compound	space group	system	method	remark	result	observed
Sn3SeTe2	I4/mmm	-	DFT-PBEsol	-	cell volume per atom 29.5 Å³/atom	-
WNb4C5	R-3m	-	DFT-PBE	-	formation energy per atom -0.46 eV/atom	-
Sr2HfSnO6	C2/m	-	MACE-MPA-0 (machine-learned potential)	-	formation energy per atom -2.98 eV/atom	-
CsPbI3	I4/mcm	+3.6% uniaxial strain along [100]	HSE06@PBE	-	calculated E_g (direct) 1.874 eV	-
HgO	F-43m	-	MACE-MPA-0+D3(BJ) (machine-learned potential)	-	total-energy difference E − E_Pnma 122.7 meV per atom	-
PdCoOS	R3m	-	DFT-PBE	-	cell volume per atom 13.3 Å³/atom	-
MgGeO3 ilmenite	-	at 2.5 GPa	DFT-PBEsol	-	orientationally averaged effective hole mass (harmonic average) 2.029 m_0	-
TiS2	-	freestanding sheet	DFT (r2SCAN)	-	valence band maximum below the vacuum level 6.12 eV	-
ordered In0.75Al0.25P0.5As0.5	Pmm2	-	HSE06@PBE	-	calculated E_g (direct) 1.003 eV	-
MnS	I-4m2	-1% biaxial strain in the (001) plane	DFT-PBE	-	out-of-plane strain normal to (001) 1.351 %	-
Co3Ni5Si3Ge	Pm	+1.12% shear strain between [001] and [100]	GFN1-xTB (tight binding)	-	strain energy per atom 0.089 meV per atom; shear stress 0.267 GPa	-
rocksalt InN	Fm-3m	-	BLYP	-	maximum phonon frequency at Γ (simulation cell) 415.1 cm^-1	-
HfGeSi2O8	Imm2	-1% biaxial strain in the (001) plane	DFT-PBEsol	-	cell volume per atom 9.4 Å³/atom	-
SbAlSeTe2	R3m	-	DFT (LDA)	doubtful	N(E) within ~0.2 eV of E_F 0.038 states/eV per atom	-
GeSc2Se2Te2	I-4m2	-	DFT-PBE	-	cell volume per atom 26.9 Å³/atom	-
Fe2CoPdNi4	Pmmm	-	DFT-PBEsol	-	magnetic moment per atom 1.29 Bohr magnetons per atom	-
Zr3CN2	C2/m	+2% uniaxial strain along [100]	DFT-PBE	-	distance from carbon to the furthest atom in its first coordination sphere 2.350 angstrom; average lateral strain -0.454 %	-
Mg2CdZn2S5	R3m	-	MACE-MPA-0 (machine-learned potential)	-	cell volume per atom 22.6 Å³/atom	-
w-BN	-	-	revPBE+D3(BJ)	-	Hill-averaged shear modulus G_H 404.4 GPa; Hill Young's modulus E_H 898.8 GPa; C11 970.9 GPa; C12 130.6 GPa; C13 48.48 GPa	BN (cubic, F-43m): shear modulus = 409 GPa (isotropic average); BN (hexagonal, P63/mmc): Young's modulus = 84 GPa (ceramic)
CoPt2Ni9	P4/mmm	-	DFT-PBEsol	-	cell volume per atom 11.2 Å³/atom	-
NbWSi4	Amm2	-	DFT-PBE	-	length of lattice vector a 4.138 angstrom; b-axis length 3.292 angstrom; unit cell dimension c 12.76 angstrom; crystal density 7.435 g/cc; mean NN distance 2.631 angstrom; shortest center-to-vertex distance in the Nb coordination polyhedron 2.694 angstrom	-
TlBiS2	R-3m	-1.2% uniaxial strain along [11-20]	DFT (LDA)	-	cell volume per atom 25.3 Å³/atom	unstrained TlBiS2 (R-3m): volume = 26.59 Å³/atom (295 K, diffraction)
Cu2HgSiS4	I-4	on the lattice of Cu2HgSiSe4	DFT-PBE	-	mean NN distance 2.364 angstrom; average S-site bond length (4 nearest neighbors) 2.491 angstrom	-
Cd2GeSiO6	R3	+2.4% uniaxial strain along [0001]	DFT (r2SCAN)	without LO-TO splitting	highest optical phonon frequency at Γ 734 cm^-1	-
Si5P6O25	R-3	+3.6% biaxial strain in the (0001) plane, other dimensions held	DFT-PBE	-	average in-plane stress (tensile positive) 6.115 GPa	-
TiMoCoAl5	P4/mmm	+0.5% uniaxial strain along [100]	DFT (r2SCAN)	-	N(E) within ~0.2 eV of E_F 0.617 states/eV per atom	-
Ge3Si	P-4m2	+2% uniaxial strain along [001]	Tersoff (force field)	without LO-TO splitting	highest optical phonon frequency at Γ 422 cm^-1	-
AgAlPt3O8	R3m	-1% biaxial strain in the (0001) plane	DFT-PBEsol	-	strain energy per atom 2.364 meV per atom; average in-plane stress (tensile positive) -3.007 GPa	-
LiSrEuPb3	Fmmm	-	PBE+U	-	cell volume per atom 31.6 Å³/atom	-
SrMg2Bi2	P-3m1	-	PET-MAD-S 1.6 (machine-learned potential)	-	C44 23.71 GPa	-
ZnGe2HfO5	P3m1	-	DFT (LDA)	-	calculated E_gap 0.30 eV	-
SnPtS4	P2/m	-	DFT (LDA)	-	calculated E_g (direct) 0.962 eV	-